Computed values

When tetragonal europium scandium germanide (EuSc2Ge2) (space group #139) is calculated with DFT (PBE), the cell volume per atom is 23.8 Å³/atom.
When tetragonal manganese nickel copper antimonide (Mn2NiCuSb2) (space group #115) is calculated with DFT (PBE), the magnetization M is 1.45 μB per atom.
When orthorhombic O7P2V (space group #43) is calculated with r2SCAN+rVV10, the cell volume per atom is 12.5 Å³/atom. When O7P2V (P21) is measured, the volume is 12.38 Å³/atom (diffraction).
We ran r2SCAN+rVV10 on Rb2ReI2Br4 (space group I4/m) and found that its formation energy is -1.08 eV atom⁻¹.
We ran a study of an altermagnet's splitting in HSE06 (with r2SCAN+rVV10's k-mesh correction) on CsCrBr2Cl (space group Cc) (remark: from a coarse k-mesh) and found that its average altermagnetic spin splitting (HSE06) is 0.109 eV.
When monoclinic HfSTe (space group #8) is calculated with HSE06 hybrid DFT, the calculated minimum direct band gap is 1.49 eV.
We ran r2SCAN+U on Ni2AsO6 (space group P312) and found that its magnetization M is 0.33 μB per atom.
We ran r2SCAN meta-GGA on MnBr3 (space group C2/m) and found that its cell volume per atom is 29.4 Å³/atom.